Simulation summary

fluorite-type LaH2 in Fm-3m was studied in DFT-PBE (remark: without LO-TO splitting), where its highest optical phonon frequency at Γ equals 937 cm^-1.
Within PBE+D3(BJ), WMo2HfTe8 in Pm is found to have a density of states within about 0.4 eV of the Fermi energy of 0.422 states/eV per atom.
Within DFT-PBE, Ti2CN in R-3m (lattice fixed to that of Zr2CN) is found to have an average nearest-neighbour interatomic distance of 2.318 Å and a mean bond length between the Ti site and its 6 nearest neighbours of 2.328 Å.
RuCoAg2 in Fm-3m was studied in DFT-r2SCAN, where its magnetization M equals 0.96 μB per atom.
Within PBE+U, NaLi2V6O12 in P-3 is found to have a maximum local spin moment of 1.500 μB.
MgZn2O3 in P63mc was studied in DFT-PBE, where its direction-averaged hole mass mh (harmonic mean) equals 0.657 m_e.
Within HSE06@PBE, cubic BaZrO3 (+2% axial strain in the [111] direction) is found to have a calculated band gap Eg of 4.93 eV. When unstrained BaZrO3 (Pm-3m) is measured, the band gap is 5.02 eV (powder, diffuse reflectance).
Within DFT-PBEsol, LuAuSn in P63mc (under 3 GPa pressure) is found to have a V/N of 21.4 Å³ per atom. When LuAuSn (F-43m) at ambient pressure is measured, the volume is 23.58 Å³/atom (diffraction).
ordered Zn0.5Hg0.5Te in R3m (+2% (0001) biaxial strain, out-of-plane dimension fixed) was studied in DFT (LDA), where its lowest optical phonon frequency at Γ (imaginary shown as negative) equals 30.02 cm^-1.
ordered MoS1.75Se0.25 in P3m1 (under 4 GPa pressure) was studied in PBE+D3(BJ), where its calculated band gap Eg equals 0.38 eV.
ZnFeCr4S8 in F-43m was studied in DFT-PBEsol (remark: not the ground state), where its V/N equals 17.1 Å³ per atom.
Within DFT-PBE, a sheet of GeO is found to have an average nearest-neighbour interatomic distance of 1.961 Å, a thickness d from the bottommost to the topmost atom of 2.222 Å, a lattice parameter along the a axis of 3.003 Å, a b of 4.646 Å and a mean bond length between the O site and its 3 nearest neighbours of 1.962 Å.
Within PET-OMat-S (machine-learned potential), RbFeF3 in Pm-3m (remark: not the ground state) is found to have a K0 of 63 GPa.
ordered ScIn0.5Al0.5O3 in R3 ((0001) in-plane biaxial strain of -2%) was studied in mBJ, where its calculated minimum direct band gap equals 5.830 eV.
Within DFT-PBE, cubic HgTe in F-43m is found to have an average nearest-neighbour interatomic distance of 2.882 Å, a lattice parameter along the a axis of 6.656 Å and a min. NN distance for Hg of 2.882 Å. As measured, it has a = 6.46 Å (sphalerite, 298 K).
Cd2PbP2 in P-4m2 was studied in PET-MAD-S 1.6 (machine-learned potential), where its lowest optical phonon frequency at Γ (imaginary shown as negative) equals 46.91 cm^-1.